First-principles data

PET-MAD-S 1.6 (machine-learned potential) gives Sn$_{2}$Au$_{5}$Ag (I4/mmm) (remark: without LO-TO splitting) a top optical phonon of 134 cm-1.
In the lab, Cu3N (cubic anti-ReO3, Pm-3m) shows a highest zone-centre phonon of 629.1 cm⁻¹ (film, FTIR reflectivity and transmissivity). DFT (r2SCAN) gives anti-ReO3 cuprous nitride ((001) biaxial strain, ε = +0.75%) (remark: without LO-TO splitting) a top optical phonon of 683 cm-1.
DFT (LDA) predicts that HfWGa4 (F-43m) has a volume of 15.0 Å³/atom.
DFT (LDA) predicts that SnTiO$_{4}$ (I4$_{1}$md) has a volume of 11.1 Å³/atom.
PET-OMat-S (machine-learned potential) gives BaSe$_{2}$S (P$\bar{4}$2$_{1}$m) (-1% strain applied along the [100] axis) (remark: without LO-TO splitting) a top optical phonon of 349 cm-1.
DFT (LDA) gives Zn$_{3}$Pt (P6$_{3}$/mmc) a density of states within about 0.2 eV of the Fermi level of 0.306 states/eV per atom.
PET-OMat-S (machine-learned potential) gives Al$_{2}$Co$_{3}$Ge (Cmmm) a volume of 11.8 Å³/atom.
DFT-PBEsol gives MgNb2O5 (Cmcm) a lowest optical phonon at the zone centre (negative if imaginary) of -60.04 cm⁻¹.
DFT (r2SCAN) gives BaSrAg2P2 (P-3m1) a lattice constant a of 4.455 Å, a lattice constant c of 8.623 Å, a density of 5.632 g/cm³ and a mean distance to the nearest neighbour of 2.830 Å.
DFT (r2SCAN) predicts that Cs2GeCl2I2 (I4/mmm) (on the lattice of Cs2SnCl2I2) has a lowest optical phonon at the zone centre (negative if imaginary) of -182.7 cm⁻¹.
DD-RSH-CAM+SOC predicts that MoLuO$_{4}$Br (P$\bar{1}$) (+0.8% strain applied along the [001] axis) has a theoretical band gap of 4.34 eV.
SG4 gives TaLi$_{3}$SSe$_{3}$ (R3m) a mean electronic relative permittivity of 3.272, a long-wavelength refractive index (mean over directions) of 1.809 and a birefringence (extraordinary less ordinary index) of -0.028.
As measured, ZnSiO3 (ilmenite, R-3) at ambient pressure has a = 4.746, c = 13.757 Å and a density of 5.253 g/cm³ (X-ray density, powder X-ray diffraction). DFT (r2SCAN) gives ilmenite-type zinc metasilicate (at p = 2.5 GPa) a lattice constant a of 4.734 Å, a lattice constant c of 13.70 Å, a density of 5.302 g/cm³, a mean distance to the nearest neighbour of 1.806 Å, a shortest distance from Si to its first shell of neighbours of 1.765 Å and a longest distance from Si to its first shell of neighbours of 1.808 Å.
DFT (r2SCAN) predicts that PbCa$_{3}$F$_{8}$ (Pm$\bar{3}$m) has a lattice constant a of 5.569 Å, a density of 4.610 g/cm³, a mean distance to the nearest neighbour of 2.393 Å, a shortest distance from F to its first shell of neighbours of 2.384 Å and a longest distance from F to its first shell of neighbours of 2.885 Å.
DFT (r2SCAN) gives AuAsTe$_{4}$ (C2/m) (remark: without LO-TO splitting) a top optical phonon of 151 cm-1.
HISS gives ScNb2Mg (P4/mmm) (remark: without LO-TO splitting) a top optical phonon of 327 cm-1.
vdW-DF-C09 predicts that ordered Nb$_{0.5}$Ta$_{0.5}$Al$_{3}$ (P4/mmm) (remark: doubtful: it includes the strain energy of another functional's geometry) has an energy of formation of -0.36 eV/atom.
hybrid DFT (HSE06) gives InBNP (P3m1) a volume of 13.7 Å³/atom.
HISS predicts that V$_{10}$TaZr (C2/m) has a density of states within about 0.4 eV of the Fermi level of 1.096 states/eV per atom.
LDA (VWN) predicts that PtSnS$_{4}$ (P3m1) (periodic 1/1 multilayer) has a mean electron mass of 0.52 m_e.
Experiment gives unstrained WSe2 (P63/mmc) a thermal conductivity of 2.45 W/(m K) (along c, 295 K, time-domain thermoreflectance) and a thermal conductivity of 40 W/(m K) (in the basal plane, 295 K, time-domain thermoreflectance). r2SCAN+D3(BJ) predicts that 2H-tungsten diselenide (applied [11$\bar{2}$0]–[0001] shear of +1.5%) has a lowest optical phonon at the zone centre (negative if imaginary) of 21.93 cm⁻¹, a mean lattice thermal conductivity at 300 K of 39.05 W/(m K), a lattice thermal conductivity across the c axis at 300 K of 57.31 W/(m K), a lattice thermal conductivity along the c axis at 300 K of 2.521 W/(m K) and a mean lattice thermal conductivity at 300 K with a single isotope of each element of 42.10 W/(m K).
DFT-PBEsol gives GaBAsSb (Pmm2) (at 3 GPa) a density of states within about 0.2 eV of the Fermi level of 0.065 states/eV per atom.
DFT-PBEsol predicts that CaZnAuAl (Cmc21) has a density of states within about 0.2 eV of the Fermi level of 0.407 states/eV per atom, a shear modulus (Hill average) of 32.52 GPa, a Young's modulus (Hill average) of 85.03 GPa, a Poisson's ratio (Hill average) of 0.307, a longitudinal speed of sound in a polycrystal of 4.060 km/s and a transverse speed of sound in a polycrystal of 2.142 km/s.
r2SCAN+D3(BJ)-ATM predicts that LuBiO4 (C2/c) has a volume of 12.6 Å³/atom.
r2SCAN+rVV10 gives NiPtY$_{2}$ (P4/mmm) an energy of formation of -0.80 eV/atom.
PET-MAD-S 1.6 (machine-learned potential) gives Ti$_{3}$O (R$\bar{3}$c) (keeping the Zr$_{3}$O lattice) a lowest optical phonon at the zone centre (negative if imaginary) of 81.53 cm⁻¹.
AFQMC predicts that NaLiBe2P2 (P-3m1) has a cohesive energy of 3.427 eV/atom.
DFT (LDA) gives Sn$_{2}$ReTiS$_{8}$ (C2/m) a density of states within about 0.4 eV of the Fermi level of 0.462 states/eV per atom.
SCAN gives Au$_{4}$Rh$_{5}$ (I4/mmm) a theoretical band gap of 0.00 eV.
DFT (r2SCAN) predicts that ordered Sr$_{1.5}$Ca$_{0.5}$Li (P4/mmm) has a density of 2.059 g/cm³, a mean distance to the nearest neighbour of 3.752 Å, a lattice constant a of 4.219 Å, a lattice constant c of 14.35 Å and a mean distance from the Li site to its 8 nearest neighbours of 3.687 Å.
DFT-PBEsol gives PdSr$_{3}$Ba (Pm$\bar{3}$m) a shear modulus (Hill average) of 10.95 GPa, a Young's modulus (Hill average) of 27.80 GPa, an elastic constant C11 of 37.93 GPa, an elastic constant C12 of 11.21 GPa, an elastic constant C44 of 9.58 GPa and a Drude plasma energy (mean over directions) of 2.698 eV.
HISS gives Ga$_{2}$AsN (Cm) a volume of 15.9 Å³/atom.